formula; symmetry; case; theory; remark; result; experiment
MoPd2; Immm; -; DFT (PBEsol); -; ΔH_f -0.14 eV per atom; -
Na2ZnSnSTe3; Cm; -; HISS; -; mean atomic volume 32.6 Å^3/atom; -
Pt4Pd4MgCd; C2/m; -; HSE06 hybrid DFT; -; ΔH_f -0.36 eV per atom; -
Y2VIr3; R-3m; -; DFT (PBEsol); -; "C33 327.7 GPa; C44 48.22 GPa; Poisson's ratio (Hill) 0.322; longitudinal sound speed in the polycrystalline material 4.792 km/s; transverse sound velocity v_t of the polycrystalline aggregate 2.456 km/s; Debye temperature from elastic constants 316.4 K"; -
LaHgSi; P63/mmc; -; DFT (PBEsol); -; ΔH_f -0.61 eV per atom; -
Ti2VRh; P4/mmm; -; HSE06 hybrid DFT; -; ΔH_f -0.54 eV per atom; -
ordered Sn0.1Si0.3Ge0.6; Cm; under +2.25% shear between [010] and [100]; r²SCAN+rVV10; -; "E_strain 1.540 meV atom⁻¹; stress in shear 0.962 GPa"; -
ordered LiTa0.5Nb0.5O3; Amm2; +1% (001) biaxial strain, out-of-plane dimension fixed; HSE06 hybrid DFT; -; computed band-gap energy 5.06 eV; -
NaLiZrF6; P312; -; HSE12; doubtful: it includes the strain energy of another functional's geometry; energy of mixing ΔE_mix (reference states: Na2ZrF6 and Li2ZrF6, both in space group P-31m) 14.72 meV atom⁻¹; -
Nb4CN3; P2/m; -; HSE12; -; mean atomic volume 10.5 Å^3/atom; -
ordered ZnGe0.5Si0.5N2; Pm; -; PET-OMAD-S (machine-learned potential); -; "Hill shear modulus 87.93 GPa; polycrystalline Young's modulus (Hill) 223.9 GPa; Poisson's ratio (Hill) 0.273; longitudinal sound speed in the polycrystalline material 7.203 km/s; transverse sound velocity v_t of the polycrystalline aggregate 4.023 km/s; Debye temperature from elastic constants 599.9 K"; -
CrMo3Ru2; R-3m; -; HSE06 hybrid DFT; -; "N(E) within ~0.4 eV of E_F 0.538 states/eV per atom; Hill shear modulus 121.3 GPa; polycrystalline Young's modulus (Hill) 317.9 GPa; maximum zone-centre vibrational frequency of the computational cell 396.8 1/cm; energy of mixing ΔE_mix (reference states: Cr2Ru and Mo2Ru, both in space group Fd-3m) 6.043 meV atom⁻¹; Poisson's ratio (Hill) 0.310"; -
Rb2AuBr; R3m; -; DFT (PBEsol); -; electron effective mass m* 0.38 mₑ; -
ordered KSe0.75S0.25; P3m1; -; MACE-MPA-0 (machine-learned potential); -; "Hill shear modulus 8.44 GPa; polycrystalline Young's modulus (Hill) 21.07 GPa; C11 30.36 GPa; C12 14.29 GPa; C13 5.81 GPa; C33 19.15 GPa"; -
ZrGeO4; C2/m; -; SevenNet-0 (machine-learned potential); without LO-TO splitting; highest phonon wavenumber at q = 0 (without LO–TO splitting) 879 1/cm; ZrGeO4 (I41/a): highest zone-centre phonon = 802 cm⁻¹ (powder, Raman spectroscopy)
KNaLiP; R3m; -; r2SCAN meta-GGA; -; computed band-gap energy 0.51 eV; -
RuPt; P4/mmm; keeping the FePt lattice; HISS; -; "N(E) within ~0.2 eV of E_F 0.960 states/eV per atom; Fermi-surface average of v_F 6.067 10⁵ m/s"; -
alpha-Zn2V2O7; C2/c; +3% biaxial strain in the (001) plane; LDA+U; -; computed band-gap energy 2.88 eV; -
Ti4SnC2Se; P-6m2; keeping the Zr4SnC2Se lattice; r2SCAN meta-GGA; doubtful; ρ_ph(300 K) along c 277.5 μΩ·cm; -
SiC; Pnnm; at 6 GPa; r2SCAN meta-GGA; -; "maximum distance from C to its first-shell neighbors 1.597 Å; (V − V_0)/V_0 -2.679 %"; -
CaAg4Sb2; R-3m; -; DFT (PBEsol); -; mean atomic volume 21.3 Å^3/atom; -
Pt; I4/mmm; -; PET-OMat-S (machine-learned potential); -; E − E_fcc 5.78 meV atom⁻¹; -
PdCuAl2; Fm-3m; -; HISS; -; "N(E) within ~0.2 eV of E_F 0.160 states/eV per atom; Fermi-surface average of v_F 15.30 10⁵ m/s"; -
ScNi4Zn; F-43m; -; DFT (PBEsol); -; bulk elastic modulus 172 GPa; -
Cu4Zr2Se5S; Cm; -; HSE06 hybrid DFT; -; "average bond length from S to its 4 closest atoms 2.565 Å; average bond length from Se to its 4 closest atoms 2.538 Å"; -
ordered In0.5AlGa0.5NSb; Pm; -; HSE06 hybrid DFT; -; lowest q = 0 optical phonon frequency ν_opt (minus sign if imaginary) 54.53 1/cm; -
Nb3AsN; Pm-3m; -; r²SCAN+D3(BJ)-ATM+SOC; -; computed band-gap energy 0.00 eV; -
VTa4NbC6; P3m1; -; optB86b-vdW; -; N(E) within ~0.4 eV of E_F 0.375 states/eV per atom; -
Bi4As2Se3O; Cm; -; DFT (PBEsol); -; Debye temperature from elastic constants 162.0 K; -
Rb2LaBiTe4; P2/m; -; HSE06 hybrid DFT; -; mean atomic volume 40.2 Å^3/atom; -
ordered Mg0.5Cd0.25Zn0.25O; P3m1; -; PET-OMat-S (machine-learned potential); -; "Hill shear modulus 38.14 GPa; polycrystalline Young's modulus (Hill) 102.5 GPa; C11 158.4 GPa; C12 80.20 GPa; C13 83.83 GPa; C33 172.2 GPa"; -
In4Co4BiSb3; P-43m; +2% uniaxial strain along [110], other dimensions held; rVV10; -; computed band-gap energy 0.00 eV; -